1. trigonal Hf1 S1 Se1 (P3m1), ε_[1-100] = +0.75%, uniaxial: PET-OMAD-S+D3(BJ) (machine-learned potential) volume 21.5 Å³ per atom
2. monoclinic C2 Mo1 Re1 Se2 (P2/m): LDA volume 14.9 Å³ per atom
3. monoclinic Ge1 In2 Mg3 O8 (Cm): PBEsol volume 11.7 Å³ per atom
4. ZnTe (P63mc): PBEsol volume 28.0 Å³ per atom; vs observed: ZnTe (F-43m): volume = 28.22 Å³/atom (diffraction)
5. monoclinic Al2 Ga1 In3 Sb6 (Cm): LDA volume 31.2 Å³ per atom
6. InAlPAs (Pmm2): PW91 volume 24.8 Å³ per atom
7. HfZr2CN2 (P3m1), -3% biaxial strain in the (11-20) plane: PBE volume 11.8 Å³ per atom
8. orthorhombic In3 Sn2 (Fmmm), +1.6% (001) biaxial strain: LDA volume 25.7 Å³ per atom
9. orthorhombic ordered Ni2Ge0.75Si0.25 (Imm2), under an applied pressure of 6 GPa: MACE-MPA-0 (machine-learned potential) volume 11.3 Å³ per atom
10. cubic Ag1 Cl6 K2 Lu1 (Fm-3m), under an applied pressure of 2 GPa: PET-OMat-S (machine-learned potential) volume 27.8 Å³ per atom
11. AgLiO (P63/mmc): SCAN volume 11.2 Å³ per atom
12. Al8C4S3O (R3m): PBEsol volume 14.9 Å³ per atom
13. W6PdZn (P4/mmm), -0.8% uniaxial strain along [110]: PBE volume 15.6 Å³ per atom
14. CSi3 (R3m): GFN1-xTB (tight binding) volume 16.3 Å³ per atom
15. hexagonal Mo1 S1 Se1 (P-6m2), ε_[0001] = -1%, uniaxial: PBE+D3(BJ) volume 18.2 Å³ per atom
16. monoclinic lithium metahafnate (C2/m): LDA volume 9.6 Å³ per atom
17. hexagonal Ge1 Ir3 La1 Si1 (P-6m2): PBEsol volume 17.0 Å³ per atom
18. Zr2CSn MAX phase, +0.75% (0001) biaxial strain: PBEsol volume 17.8 Å³ per atom
19. hexagonal CsMgCl3 (P63/mmc), -3.6% biaxial strain in the (0001) plane: PBE volume 28.1 Å³ per atom
20. tetragonal ordered AlAs0.5P0.5 (P-4m2), ε_[001] = -1.5%, uniaxial: LDA volume 21.1 Å³ per atom
21. Ce2SnO6 (P-3m1): SevenNet-l3i5 (machine-learned potential) volume 12.9 Å³ per atom
22. tetragonal ordered Cd0.2Zn0.8Se (I-4m2), +1.2% (001) biaxial strain: PET-MAD-S 1.6 (machine-learned potential) volume 24.1 Å³ per atom
23. monoclinic Hf1 Si4 Ti2 Zr1 (Pm): SevenNet-l3i5 (machine-learned potential) volume 16.3 Å³ per atom
24. tetragonal strontium aluminum niobate (P4/mmm): LAK volume 12.4 Å³ per atom
25. orthorhombic Mo6 Ta1 (Fmmm), ε_[010] = +2%, uniaxial: EAM (force field) volume 16.0 Å³ per atom
26. trigonal ordered Cd0.5Hg0.5Te (P3m1), under an applied pressure of 2 GPa: PBE volume 34.9 Å³ per atom
27. rhombohedral Al3 As3 Ga1 P1 (R3m), -2% (0001) biaxial strain: PBE volume 22.2 Å³ per atom
28. cubic Al1 Hf1 Ni1 Zr1 (F-43m): PET-OMat-S (machine-learned potential) volume 17.5 Å³ per atom
29. SnReTe4 (P2/m): r2SCAN volume 29.1 Å³ per atom
30. hexagonal ordered W0.75Mo0.25S2 (P-6m2): PBE+D3(BJ) volume 17.4 Å³ per atom
31. SiGe (P3m1), +1% uniaxial strain along [0001]: GFN1-xTB (tight binding) volume 23.2 Å³ per atom
32. gamma-indium(II) selenide, under an applied pressure of 1.5 GPa: r2SCAN+D3(BJ) volume 28.1 Å³ per atom